Calculated properties

cubic ThP (100) in #225 / DFT (PBE) / specific surface energy 0.87 J/m2
La2Co8B8H in P-1, no spin / r2SCAN meta-GGA / volume 10.1 Å^3/atom
hexagonal CsPt2Pb (0001) in #194 / r²SCAN+rVV10 / vacuum work function 1.64 eV
Ta-doped WSe2 (10^20.6 cm⁻³) grown at 950 °C with an anion share of 0.6 / VASP (PBEsol) (remark: an upper limit) / log₁₀ of the concentration of compensating charges in cm⁻³ 12
defect chalcopyrite ZnAl2Se4 / HSE06+D3 / volume 23.0 Å^3/atom [experimental value: volume = 23.58 Å³/atom (diffraction)]
orthorhombic InOF in #70 / DFT (PBEsol) / volume 13.3 Å^3/atom [experimental value: volume = 12.48 Å³/atom (diffraction)]
Ca3Ti2Ta2N8 in C2/m, ion: Cu, by: interstitial, directions: 1 / r²SCAN (on a learned potential's structures, which DFT didn't relax again where its forces were small, with any size correction from that potential's own relaxations) / Cu interstitial migration barrier 4.81 eV
Al7N5 in P3m1 / r2SCAN meta-GGA / net magnetization 0.00 Bohr magnetons per atom